Computed values

crystal	symmetry	system	measured	theory	remark	result
α-cristobalite-like CO2	P41212	-	CO2 (Pa-3): volume = 14.82 Å³/atom (150 K, diffraction)	PET-MAD-S 1.6+D3(BJ) (machine-learned potential)	-	atomic volume 7.4 Å3/atom
PtCu	R-3m	fixed PtAu cell	-	r2SCAN	-	near-Fermi-level density of states (DOS, window half-width ≈ 0.2 eV) 0.454 states/eV per atom; ⟨vF⟩ 7.601 10⁵ m/s
GeBiSbS4	R3m	-	-	LDA	-	atomic volume 22.1 Å3/atom
L12 TaCo3	-	-	volume = 12.36 Å³/atom (diffraction)	LDA	-	atomic volume 11.2 Å3/atom
Ba2SrTi3O9	P4/mmm	+0.5% uniaxial deformation along [001]	-	rigid-ion Morse (force field)	-	atomic volume 12.6 Å3/atom
Co7Ni	Pmm2	-0.75% biaxial strain in the (001) plane	-	PET-OMat-S (machine-learned potential)	-	elastic strain energy 1.266 meV per atom; mean in-plane stress σ∥ (positive = tensile) -2.496 GPa
ordered Ga2Se1.5Te1.5	Cm	-	-	LDA	-	D(EF) 0.277 states/eV per atom
Cu2InAlO4	P-3m1	-	-	GW (G₀W₀@PBE)	-	calculated band-gap energy 1.65 eV
ordered W0.5Mo0.5O3	P4mm	-	-	rSCAN	doubtful: it includes the strain energy of another functional's geometry	formation energy -2.21 eV atom⁻¹
platinum dialuminide (PtAl2)	P4/mmm	-	-	MACE-MPA-0 (machine-learned potential)	doubtful: it relaxed to a cell whose proportions differ from the given one's by over 8%	minimum optical phonon frequency ω_min at the Γ point (imaginary modes negative) 88.22 cm⁻¹
ordered Mg0.25Zn0.75O	Cm	-	-	r2SCAN	-	atomic volume 11.9 Å3/atom
ordered ZnS0.5Se0.5	P3m1	under biaxial strain of -3.6% in the (0001) plane	-	PBEsol	-	a-axis lattice constant 3.742 Å; lattice constant c 19.53 Å; ρ_calc 5.084 g/cm3; mean nearest-neighbour distance 2.319 Å; minimum distance from Se to its nearest neighbors 2.374 Å; longest Se–neighbour distance in the first coordination sphere 2.428 Å
MoSnSe4	P-6m2	-	-	LDA	doubtful: it includes the strain energy of another functional's geometry	formation energy -0.29 eV atom⁻¹
GaSc5N6	P-6m2	-	-	HSE06	-	calculated minimum direct band gap 2.601 eV
21R-silicon carbide	R3m	(0001) plane strained biaxially by +1.6%, remaining dimensions unchanged	unstrained SiC (4H, P63mc): hole mass = 1 m_e (density-of-states)	GFN1-xTB (tight binding)	-	reciprocal of the direction-averaged inverse hole effective mass 0.746 m0
TaNbO5	P2/m	-	-	r2SCAN	doubtful	reciprocal of the direction-averaged inverse hole effective mass 5.545 m0